[r2SCAN meta-GGA] Ni5Ge3 in C2/c: DOS near EF (about ±0.4 eV) = 0.497 states/eV per atom
[BLYP] hafnium niobium vanadium nitride HfNb2V3N6 in #156, -1% uniaxial strain along [11-20]: DOS near EF (about ±0.4 eV) = 0.383 states/eV per atom
[DFT-LDA] WNbCN in #8: DOS near EF (about ±0.4 eV) = 0.141 states/eV per atom
[revPBE] palladium chromium oxide PdCrO2 in #12, -3% uniaxial strain along [010]: DOS near EF (about ±0.4 eV) = 0.298 states/eV per atom, largest single-site spin moment (m_max) = 2.541 Bohr magnetons [experiment: unstrained PdCrO2 (delafossite, R-3m): ordered moment = 2.2 μB (single crystal, for Cr, 2 K, single-crystal neutron diffraction)]
[DFT (PBEsol)] Ga5SbAs6 in #156: DOS near EF (about ±0.4 eV) = 0.269 states/eV per atom
[PBEsol+U] calcium titanium oxide CaTi2O4 in #63, +0.8% uniaxial strain along [010]: DOS near EF (about ±0.4 eV) = 0.373 states/eV per atom
[DFT (PBEsol)] CoAg4Al7 intermetallic in #10, at 4 GPa: DOS near EF (about ±0.4 eV) = 0.399 states/eV per atom
[DFT (PBEsol)] Cd5Zn2O7 in C2/m: DOS near EF (about ±0.4 eV) = 0.263 states/eV per atom
[optB88-vdW] manganese ruthenium platinum antimonide Mn2RuPtSb2 in #31: DOS near EF (about ±0.4 eV) = 0.701 states/eV per atom, spin polarization near the Fermi level = -7.66 %, largest single-site spin moment (m_max) = 3.210 Bohr magnetons
[MS2] PtNiGe in Pm, +0.8% biaxial strain in the (010) plane: DOS near EF (about ±0.4 eV) = 0.273 states/eV per atom
[rSCAN] V3Au2S6Te in #189 (remark: doubtful: the average over energy may be far from the value at the Fermi level itself, and can even change the other way): DOS near EF (about ±0.4 eV) = 0.419 states/eV per atom
[PBEsol+U] LaOs4Sb12 in Im-3: DOS near EF (about ±0.4 eV) = 0.324 states/eV per atom
[PBE+D3(BJ)] Au2In6Sn in P-3m1: DOS near EF (about ±0.4 eV) = 0.325 states/eV per atom
[SCAN] Ni4GeSi3 in P21, -1.5% biaxial strain in the (001) plane: DOS near EF (about ±0.4 eV) = 0.259 states/eV per atom
[r²SCAN+rVV10] tungsten platinum sulfide W3PtS8 in #187: DOS near EF (about ±0.4 eV) = 0.227 states/eV per atom
[DFT (PBE)] TiSi5C5Sn in #6: DOS near EF (about ±0.4 eV) = 0.242 states/eV per atom